Q: What does MACE-MPA-0 (machine-learned potential) give for Ir2NiSi6 (Immm, #71)?
A: The bulk modulus is 174 GPa.

Q: What does MACE-MPA-0+D3(BJ) (machine-learned potential) give for the (010) surface of SiO2 (Pna21) (10.6 Å film)?
A: The surface energy is 2.03 J/m².
In the lab, SiO2 (amorphous) shows a mean surface energy of 0.26 J/m² (296 K, total surface energy, anhydrous, heat of solution).

Q: What does mBJ give for InAlGa2As2Sb2 (Pm)?
A: The hole mass (harmonic mean over directions) is 0.178 m_e.

Task: estimate the PBEsol+D3 result for the (110) zinc-blende aluminium arsenide surface (d_slab = 8.1 Å).
Answer: electron affinity 4.18 eV
Experimentally, AlAs (F-43m) has an electron affinity of 3.5 eV (300 K).

Task: estimate the r²SCAN result for the (110) B2 TiCo surface (d_slab = 4.2 Å) (remark: doubtful).
Answer: magnetic moment 0.03 μB per atom

Task: estimate the GGA-PBE result for the (11-20) VScC2 surface (R-3m, #166) (d_slab = 6.1 Å).
Answer: surface energy 2.28 J/m²

Q: What does HSE06@PBE give for the (110) β-gallium mononitride surface (d_slab = 7.9 Å)?
A: The electron affinity is 3.86 eV.
Experimentally, GaN (P63mc) has an electron affinity of 4.11 eV.

Task: estimate the HSE06 result for CdCaSSe (Pmm2, #25).
Answer: computed widest gap near the Fermi level 2.685 eV and computed gap between filled and empty levels 2.685 eV

Q: What does LDA give for the (001) PtIrMn2 surface (C2/m, #12) (d_slab = 4.3 Å) (remark: not the ground state)?
A: The work function is 5.02 eV.

Q: What does GGA-PBE give for the (001) simple cubic germanium surface (Pm-3m, #221) (d_slab = 8.1 Å)?
A: The work function is 4.39 eV.
Measurements on Ge (Fd-3m) find a work function of 4.77 eV ((001) face).

Q: What does r²SCAN give for the (100) Mo2AsP surface (Pmn2_1, #31) (d_slab = 4.9 Å) (remark: doubtful: it includes the strain energy of another functional's geometry)?
A: The surface energy is 1.77 J/m².

Q: What does GGA-PBE give for NiMnSeTe (P3m1, #156)?
A: The magnetic moment is 0.80 μB per atom.

Task: estimate the optB88-vdW result for lead monoselenide (Cmcm, #63) (remark: doubtful).
Answer: electron effective mass 0.14 electron masses
Measurements on PbSe (Fm-3m) find an electron mass of 0.07 m_e (300 K).

Task: estimate the HSE06@PBE result for the (10-10) surface of Mg3SeTe2 (P63mc) (7.8 Å film).
Answer: computed band gap 3.01 eV

Q: What does LDA give for PbSnGe2Se4 (P4/mmm, #123)?
A: The shear modulus (Hill average) is 39.59 GPa, the Young's modulus (Hill average) is 98.11 GPa, the highest zone-centre vibration of the computed cell is 149.8 cm⁻¹, the Poisson's ratio (Hill average) is 0.239, the longitudinal speed of sound in a polycrystal is 4.127 km/s and the transverse speed of sound in a polycrystal is 2.417 km/s.

Task: estimate the GGA-PBEsol result for an O-for-N substitution in trigermanium tetranitride (I-43d, #220) (sublattice concentration 1/16).
Answer: lattice constant a 6.853 Å, mean distance from the doped site to its 3 nearest neighbours 1.932 Å and change in volume per atom 1.789 %